Within LDA, monoclinic AlVSe4 [P2/m, #10] is found to have a DOS within ~0.4 eV of EF of 0.532 states/eV per atom, a maximum spin magnetic moment on a single atom of 0.000 Bohr magnetons and a spin polarization around the Fermi energy of 15.80 %.

orthorhombic BaCaZrNbO6 [Amm2, #38] (2/2 superlattice) was studied in PBEsol, where its formation energy from the elements equals -3.1 eV atom⁻¹.

C15 HfNi2 [Fd-3m] was studied in PET-OMat-S (machine-learned potential), where its atomic volume equals 14 Å^3/atom. In the lab, it shows a volume of 13.72 Å³/atom (diffraction).

Within PBE, Ti4Ta2AlCrC4 [P-3m1] (2 + 2 superlattice) (remark: doubtful: it includes the strain energy of another functional's geometry) is found to have a formation energy from the elements of -0.7 eV atom⁻¹.

Within HSE03, a sheet of CuI (two monolayers stacked with a 180° twist, iodine over hollow sites) is found to have an ionization energy of 5.4 eV.

Within PBE0@PBE, monoclinic GaAlO3 [Cm, #8] is found to have a calculated electronic band gap of 5.8 eV. When GaAlO3 (alloy, R-3c) is measured, the band gap is 6.45 eV (film, XPS energy-loss onset).

Within HSE06, orthorhombic Cd4S3Se [Amm2, #38] is found to have a calculated electronic band gap of 1.5 eV.

Within PBEsol+D3(BJ), InAlSbAs [P3m1] (2 + 2 superlattice) is found to have a DOS within ~0.4 eV of EF of 0.048 states/eV per atom.